Mg6SeTe5 in R3 was studied in r²SCAN+D3(BJ), where its electron effective mass m* equals 0.21 m0.
NbK₃Se₄ in I4̄3m was studied in GGA-PBEsol, where its lowest q = 0 optical phonon frequency ν_opt (minus sign if imaginary) equals 57.11 cm⁻¹, its relative permittivity ε_r (electronic contribution, averaged over directions) equals 4.789, its orientationally averaged refractive index in the long-wavelength limit equals 2.188 and its refractive index difference n_e − n_o equals 0.000.
Within HSE06+D3, GaCl₂I in P1̄ (at 2 GPa) (remark: without LO-TO splitting) is found to have a highest-frequency Γ mode without LO–TO splitting of 424 cm⁻¹.
Bi₃S₃O₂ in I4/mmm (+2.4% biaxial strain in the (001) plane) was studied in HSE06+D3(BJ), where its lowest q = 0 optical phonon frequency ν_opt (minus sign if imaginary) equals -47.74 cm⁻¹.
Within LDA, Al₆Ir₂CoNb₃ in Cmmm is found to have a mean density of states in a window of roughly ±0.4 eV centred on E_F of 0.391 states/eV per atom.
Cu₂Rh₄Sc₂B in I4/mmm was studied in LDA (remark: doubtful: it includes the strain energy of another functional's geometry), where its enthalpy of formation equals -0.7 eV per atom.
Zr3PtSe8 in P-3m1 (at 3 GPa) was studied in r²SCAN+D3(BJ), where its V/N equals 23 Å³ per atom.
In₂CCl₂ in P3̄m1 was studied in HSE06, where its theoretical direct gap E_g,dir equals 1.763 eV, its elastic constant C11 equals 132.4 GPa, its elastic constant C12 equals 37.38 GPa, its elastic constant C13 equals 0.84 GPa, its elastic constant C33 equals 3.00 GPa and its elastic constant C44 equals 0.18 GPa.
Within GGA-PBEsol, Cr₂SrC₂ in I4/mmm (+0.5% biaxial strain in the (001) plane) is found to have a V/N of 14 Å³ per atom.
Within r²SCAN, AuRbTe in P6₃/mmc is found to have an enthalpy of formation of -0.8 eV per atom.
Within BEEF-vdW, NbLuSe₄ in P2/c is found to have an enthalpy of formation of -1.0 eV per atom.
Within HSE06, SnCa₂S₃ in P3̄m1 is found to have a theoretical direct gap E_g,dir of 2.272 eV and a hole conductivity effective mass (directional harmonic mean) of 0.474 m0.
Within r²SCAN, chalcopyrite beryllium silicon nitride (+2% biaxial strain in the (110) plane) is found to have a V/N of 9 Å³ per atom. In experiments on unstrained BeSiN2 (Pna21), the volume is 8.36 Å³/atom (diffraction).
Within r²SCAN+D3(BJ), BaSrZnB2O6 in Cm is found to have a V/N of 12 Å³ per atom.
Within r²SCAN, Ca₄O₃F₂ in C2/m is found to have a lowest q = 0 optical phonon frequency ν_opt (minus sign if imaginary) of 131.6 cm⁻¹, an average lattice thermal conductivity at 300 K of 7.653 W/m·K and a direction-averaged lattice contribution to the thermal conductivity at 300 K with every element isotopically pure of 7.721 W/m·K.
Sn₃Ag₆Au₂Cu in C2/m was studied in AM05 (remark: doubtful: it includes the strain energy of another functional's geometry), where its energy relative to the composition-weighted average of AuAg₂Sn and CuAg₂Sn in their P4/mmm forms equals 4.465 meV atom⁻¹.
Within LAK, Li₂NaSeCl in I4mm is found to have an electron effective mass m* of 0.47 m0.
SnPb3F4Br4 in Cm (-0.8% uniaxial strain along [010]) was studied in GW (G0W0 from r²SCAN), where its theoretical E_g equals 3.7 eV.
Within LDA, TaW2Cr in Imm2 is found to have a mean density of states in a window of roughly ±0.2 eV centred on E_F of 0.435 states/eV per atom and a Fermi-surface average of v_F of 6.716 10⁵ m/s.
Within PET-OMat-S (machine-learned potential), PbRhTa in F4̄3m is found to have a longitudinal wave velocity of the polycrystalline aggregate of 4.088 km/s, a S-wave velocity of the polycrystalline material of 1.869 km/s and a Debye temperature (elastic) of 228.4 K.
Ir₃Mn₃Mo₃SiGe₂ in Imm2 was studied in r²SCAN (remark: doubtful), where its mean density of states in a window of roughly ±0.4 eV centred on E_F equals 0.318 states/eV per atom, its spin polarisation near the Fermi level equals 63.57 %, its maximum zone-centre phonon frequency ω_max of the modelled cell equals 294.5 cm⁻¹, its largest single-site spin moment (m_max) equals 3.220 μB and its energy relative to the composition-weighted average of MoMnIrSi and MoMnIrGe in their F4̄3m forms equals 0.463 meV atom⁻¹.
Ba₂O₅I in C2 was studied in GGA-PBEsol, where its mean density of states in a window of roughly ±0.2 eV centred on E_F equals 0.473 states/eV per atom.
Within MACE-MPA-0 (machine-learned potential), YLa₃O in Pm3̄m is found to have a V/N of 28 Å³ per atom.
Within HSE03+SOC, MgPtAs in F-43m is found to have an incompressibility of 110 GPa.